Calculated properties

crystal	space group	system	lab value	functional	remark	result
Ba2InO3Br	P4/nmm	-	-	DFT-PBEsol	-	bulk elastic modulus 61 GPa
CdGa2S2Se2	P1	-	-	PET-OMat-S (machine-learned potential)	-	G_Hill 20.09 GPa; VRH Young's modulus 50.46 GPa; polycrystalline Poisson's ratio ν (Hill average) 0.256; longitudinal sound velocity vl (polycrystalline) 3.717 km s⁻¹; polycrystalline shear wave velocity 2.129 km s⁻¹; Debye temperature (elastic) 239.7 K
IrSbTe	P21/c	-	IrSbTe (pyrite type, P213): density = 11.2 g/cm³ (298 K, ordered, X-ray density)	DFT-r2SCAN	-	a 6.697 angstrom; lattice parameter b 6.439 angstrom; unit-cell edge length c 6.685 angstrom; density 10.52 g/cm3; mean nearest-neighbor separation 2.637 angstrom; conventional-cell β 104.8 °
SrRuFeO6	P-31m	-	-	MACE-MPA-0 (machine-learned potential)	not the ground state	G_Hill 20.90 GPa; VRH Young's modulus 55.52 GPa; max. Γ phonon freq. (computed cell) 567.0 cm^-1; ΔE relative to the P312 configuration 60.34 meV atom⁻¹; polycrystalline Poisson's ratio ν (Hill average) 0.328; longitudinal sound velocity vl (polycrystalline) 4.270 km s⁻¹
MgIr2Ga2	P4/mbm	at 1.5 GPa	-	DFT-PBEsol	-	DOS within ~0.2 eV of EF 0.247 states/eV per atom
Sr4PdCuZn2	P-6	-	-	DFT-HSE06	doubtful: it includes the strain energy of another functional's geometry	ΔE relative to the P-6m2 configuration 1.477 meV atom⁻¹
RbNaZnSe2	C2/c	-	-	DFT-HSE06	-	calculated energy band gap 2.82 eV
ScCuS2	R-3m	-	-	DFT-HSE06	-	a 3.804 angstrom; unit-cell edge length c 21.03 angstrom; density 3.263 g/cm3; mean nearest-neighbor separation 2.253 angstrom
molybdenum trisulphide	P-421m	-	-	DFT-PBEsol	-	DOS within ~0.4 eV of EF 0.577 states/eV per atom
Rb2PbSb2	Ibam	-	-	BEEF-vdW	doubtful: the gap is so narrow that the bands may be inverted	electron band mass 1.21 m_0
Au8In2Bi	P-1	-	-	DFT-PBEsol	-	mean atomic volume 19.6 A^3/atom
Ti3Co2Cu	P-3m1	-	-	EAM (force field)	-	mean atomic volume 14.3 A^3/atom
C4F6	R-3m	-	-	HSE06+D3	doubtful	harmonic mean of the directional hole effective masses 8.843 m_0
Ca8Te3SeH8	C2/m	-	-	DFT-r2SCAN	-	mean atomic volume 18.5 A^3/atom
ordered Hf0.75Zr0.25O2	I-42m	+2% biaxial strain parallel to (001)	-	DFT-PBEsol	doubtful: two programs disagree under PBEsol	lowest zone-centre optic mode frequency (negative when imaginary) -27.23 cm^-1
LaYMnRh2	Pmmn	-	-	DFT-PBEsol	-	magnetic moment 0.72 μB per atom
Ca2CdPt4Ge3	P-4m2	-	-	DFT-HSE06	-	lowest zone-centre optic mode frequency (negative when imaginary) 33.42 cm^-1
MnRuRhGa	R3m	-	-	DFT (LDA)	-	DOS within ~0.4 eV of EF 0.655 states/eV per atom; maximum spin magnetic moment on a single atom 2.946 μ_B
InScGe2O7	C2/m	ordered, space group C2, 67% unlike pairs	-	DFT-HSE06	-	configurational energy relative to the ordered C2 structure containing 100% unlike pairs -1.169 meV atom⁻¹
Li2PbGeS3Se	Cm	Cm order with 50% unlike pairs	-	PET-OMat-S (machine-learned potential)	-	mean atomic volume 22.2 A^3/atom
ordered Ga0.75Al0.25Se0.75S0.25	P3m1	-	-	r2SCAN+D3(BJ)	-	electron band mass 0.56 m_0
Ge	C2/m	-	Ge (Fd-3m): volume = 22.64 Å³/atom (298 K, diffraction)	DFT-r2SCAN	-	mean atomic volume 23.8 A^3/atom
monoclinic Ba2BiTaO6	-	+1.5% strain along [001], no Poisson relaxation	Ba2BiTaO6 (R-3): band gap = 3.2 eV (film, 40 nm, optical absorption)	CAM-B3LYP	-	calculated energy band gap 6.40 eV
ordered Sn0.25Ge0.75S	Pmmm	-	-	PET-MAD-S 1.6 (machine-learned potential)	-	formation energy from the elements -0.22 eV atom⁻¹